{"compound": "wurtzite indium(III) nitride", "space_group": "P6₃mc, No. 186", "method": "SevenNet-l3i5+D3(BJ) (machine-learned potential)", "remark": "without LO-TO splitting", "maximum zone-center phonon frequency (no LO-TO splitting) [1/cm]": 567, "experimental value": "InN (F-43m): highest zone-centre phonon = 457 cm⁻¹ (film, Raman scattering)"}
{"compound": "GeSi₅C₅Sn", "space_group": "P3, No. 143", "method": "PET-OMat-S (machine-learned potential)", "remark": "without LO-TO splitting", "maximum zone-center phonon frequency (no LO-TO splitting) [1/cm]": 756}
{"compound": "Lu4RuAuAg2", "space_group": "R-3m", "method": "PET-OMAD-S (machine-learned potential)", "remark": "without LO-TO splitting", "maximum zone-center phonon frequency (no LO-TO splitting) [1/cm]": 128}
{"compound": "HfTaNb₂N₄", "space_group": "P3m1, No. 156", "method": "PET-MAD-S 1.6 (machine-learned potential)", "remark": "without LO-TO splitting", "maximum zone-center phonon frequency (no LO-TO splitting) [1/cm]": 678}
{"compound": "GaAl2BSb4", "space_group": "P3m1", "method": "PET-MAD-S 1.6 (machine-learned potential)", "remark": "without LO-TO splitting", "maximum zone-center phonon frequency (no LO-TO splitting) [1/cm]": 534}
{"compound": "TiMo", "space_group": "Cmmm", "system": "-0.8% uniaxial strain along [010]", "method": "EAM (force field)", "remark": "doubtful: it relaxed to a cell whose proportions differ from the given one's by over 8%; without LO-TO splitting", "maximum zone-center phonon frequency (no LO-TO splitting) [1/cm]": 294}
{"compound": "cobalt monoboride (CoB)", "space_group": "Cmcm, No. 63", "system": "+1.2% uniaxial strain along [100]", "method": "PET-OMat-S (machine-learned potential)", "remark": "without LO-TO splitting", "maximum zone-center phonon frequency (no LO-TO splitting) [1/cm]": 690}
{"compound": "Al₃PAs₂", "space_group": "Imm2, No. 44", "method": "DFT (PBE)", "remark": "without LO-TO splitting", "maximum zone-center phonon frequency (no LO-TO splitting) [1/cm]": 408}
{"compound": "ordered WSe₀.₅Te₁.₅", "system": "isolated sheet, +1.5% uniaxial strain in its plane, at right angles to a shortest lattice vector", "method": "PET-OMat-S (machine-learned potential)", "remark": "without LO-TO splitting", "maximum zone-center phonon frequency (no LO-TO splitting) [1/cm]": 258}
{"compound": "ordered Ga₀.₅Al₀.₅As₀.₅Sb₀.₅", "space_group": "R3m, No. 160", "system": "+1.5% shear strain between [1-100] and [11-20]", "method": "DFT (PBEsol)", "remark": "without LO-TO splitting", "maximum zone-center phonon frequency (no LO-TO splitting) [1/cm]": 325}
{"compound": "BeMgO₂", "space_group": "P3m1, No. 156", "method": "SevenNet-0 (machine-learned potential)", "remark": "without LO-TO splitting", "maximum zone-center phonon frequency (no LO-TO splitting) [1/cm]": 974}
{"compound": "TaNi₆Ge₃Si₃", "space_group": "P6̄m2, No. 187", "method": "PET-OMat-S (machine-learned potential)", "remark": "without LO-TO splitting", "maximum zone-center phonon frequency (no LO-TO splitting) [1/cm]": 404}